{"compound": "cubic Zr2C", "space_group": "Fd-3m", "method": "r²SCAN", "density of electronic states g(E) within roughly 0.4 eV on either side of the Fermi level [states/eV per atom]": 0.390}
{"compound": "CaGe2O5", "space_group": "P-1", "method": "MACE-MPA-0 (machine-learned potential)", "remark": "doubtful", "cell volume per atom [Å³/atom]": 11.9, "measured": "volume 11.35 Å³/atom (diffraction)"}